DFT results

When a neutral missing Zn atom in ZnSnS3 [#161] (30-atom cell) is calculated with PBEsol+D3(BJ) (remark: doubtful: the moment doesn't fit the electron count, so bands are partly filled on this k-mesh), the calculated maximum gap around the Fermi energy is 0.221 eV and the calculated highest occupied to lowest unoccupied eigenvalue gap is 0.000 eV. When Mg-site Ca in Mg8SiGe3 [#221] (1 in 16) is calculated with DFT-PBE, the calculated maximum gap around the Fermi energy is 0.275 eV and the calculated highest occupied to lowest unoccupied eigenvalue gap is 0.275 eV. When Pb-site Tl (site 3 of 3) in MgPb3O4 [#99] (1 in 12) is calculated with rev-vdW-DF2 (remark: doubtful: the moment doesn't fit the electron count, so bands are partly filled on this k-mesh), the calculated maximum gap around the Fermi energy is 1.614 eV and the calculated highest occupied to lowest unoccupied eigenvalue gap is 0.000 eV. We ran rVV10 on Te-site Bi (site 6 of 6) in Mo2SeTe3 [#156] (1 in 18) (remark: doubtful: the moment doesn't fit the electron count, so bands are partly filled on this k-mesh) and found that its calculated maximum gap around the Fermi energy is 0.274 eV and its calculated highest occupied to lowest unoccupied eigenvalue gap is 0.000 eV. We ran DFT-r2SCAN on neutral antisite As on the B sublattice in a sheet of BAs (32-atom cell) and found that its calculated maximum gap around the Fermi energy is 1.369 eV and its calculated highest occupied to lowest unoccupied eigenvalue gap is 1.369 eV. When N-site C (next to 3 Si) in Hf3Si3N8 [#146] (1 in 16) is calculated with HSE06@PBE (remark: doubtful), the calculated maximum gap around the Fermi energy is 2.098 eV. When Pb6SSe3Te2 [#156] is calculated with HSE06@PBE, the calculated maximum gap around the Fermi energy is 0.650 eV and the calculated highest occupied to lowest unoccupied eigenvalue gap is 0.650 eV. When Hf2S3Se [#156] is calculated with r2SCANh, the calculated maximum gap around the Fermi energy is 1.483 eV and the calculated highest occupied to lowest unoccupied eigenvalue gap is 1.483 eV. Experimentally, MgZn3O4 (alloy, P63mc) has a band gap of 3.83 eV (film, optical absorption). We ran DFT-PBE on MgZn3O4 [#215] and found that its calculated maximum gap around the Fermi energy is 1.273 eV and its calculated highest occupied to lowest unoccupied eigenvalue gap is 1.273 eV. We ran optB88-vdW on GeSi11 [#156] and found that its calculated maximum gap around the Fermi energy is 0.452 eV and its calculated highest occupied to lowest unoccupied eigenvalue gap is 0.452 eV. We ran DFT-HSE06 on Hg-site Cu in Cd2HgZnSe4 [#1] (1 in 4) and found that its calculated maximum gap around the Fermi energy is 0.806 eV, its calculated highest occupied to lowest unoccupied eigenvalue gap is 0.000 eV, its cell spin magnetic moment is 0.998 μ_B and its largest local magnetic moment (spin contribution) is 0.188 μ_B. Experiment gives undoped Al2SiO5 (Pnma) a band gap of 9.1 eV (single crystal, XPS valence edge plus core-level electron energy loss onset). When P substituting for O (next to 1 Si) in sillimanite (Al2SiO5) [Pnma] (1 in 20) is calculated with DFT-PBEsol, the calculated maximum gap around the Fermi energy is 2.185 eV and the calculated highest occupied to lowest unoccupied eigenvalue gap is 0.397 eV.